[LDA] alpha-KHF2: calculated electronic band gap = 7.26 eV
[HSE06@PBE] ordered In0.5Ga0.5P [Pmn21], (100) surface, 8.0 Å slab: calculated electronic band gap = 1.97 eV; vs experiment: In0.5Ga0.5P (phase not stated): band gap 1.83 eV (p-type layer in tandem cell)
[r2SCANh] ScAlN2 [P-4m2]: calculated electronic band gap = 3.32 eV
[GGA-PBE] O1 Ti2 Zr1 [Cmmm], (100) surface, 7.0 Å slab: calculated electronic band gap = 0.00 eV
[HSE06@PBE] Ca1 Cd1 Mg3 O5 [Imm2]: calculated electronic band gap = 3.89 eV
[r²SCAN] LiGaS2 [Pna21]: calculated electronic band gap = 3.57 eV; vs experiment: band gap 3.93 eV (300 K, optical absorption)
[HSE06@PBE] In3AlGaP5 [Cm], (010) surface, 8.1 Å film: calculated electronic band gap = 1.95 eV
[HSE06@PBE] Na1 Nb1 O3, (10-11) slab, thickness ~9 Å, S replacing the outermost O atoms: calculated electronic band gap = 4.27 eV
[GGA-PBE] In2 O3 [P3121], (0001) surface, 9.8 Å slab: calculated electronic band gap = 0.58 eV; vs experiment: bulk In2 O3 (Ia-3): band gap 2.7 eV
[HSE06@PBE] ordered MoSe1.25S0.75 [Cm], ultrathin sheet, 2L: calculated electronic band gap = 1.67 eV
[r2SCAN+D3(BJ)] Cd1 Cl2 [R-3m], ultrathin sheet, 5L: calculated electronic band gap = 4.27 eV; vs experiment: bulk Cd1 Cl2 (R-3m): band gap 6.4 eV (single crystal, near-normal-incidence reflectance)
[LDA] Al3 Ga2 In1 Sb6 [C2], (100) surface, 20.0 Å slab: calculated electronic band gap = 0.54 eV
[rev-vdW-DF2] C [Fmmm], ultrathin sheet, 3L: calculated electronic band gap = 0.00 eV; vs experiment: C (graphene): band gap 0.5 eV (monolayer, film, epitaxial layer periodically bonded to SiC substrate, grown at 1360 C; not free-standing graphene, angle-resolved photoemission)
[GGA-PBEsol] CoMnCTe [Pmn21], (100) surface, 4.4 Å film: calculated electronic band gap = 0.00 eV
[r²SCAN] Heusler Co2MnGa [Fm-3m]: calculated electronic band gap = 0.00 eV; vs experiment: band gap 0 eV (L2_1 full Heusler, metallic, no gap)
[GGA-PBE] MnNiO2 [P4/mmm], (110) surface, 8.7 Å film (remark: not the ground state): calculated electronic band gap = 0.00 eV